We ran r2SCAN0 on monoclinic K2CuGa3Se6 (C2/c) and found that its calculated minimum direct band gap is 3.32 eV.
We ran PBE0 on AgAuTe4 (P2/c) and found that its orientation-averaged shear modulus G is 17.7 GPa, its effective isotropic Young modulus Y is 44.2 GPa, its ν_iso is 0.249, its elastic constant C11 is 58.8 GPa, its elastic constant C12 is 21.7 GPa and its elastic constant C13 is 20.1 GPa.
In the lab, AgGaS2 (I-42d) shows a highest zone-centre phonon of 368 cm⁻¹ (a transverse E mode). When chalcopyrite AgGaS2 (I-42d) is calculated with optB88-vdW (remark: without LO-TO splitting), the highest optical phonon frequency at Γ is 339 cm^-1.
When orthorhombic LaNi12B6 (Cmc21) is calculated with LAK, the formation energy is -0.29 eV per atom.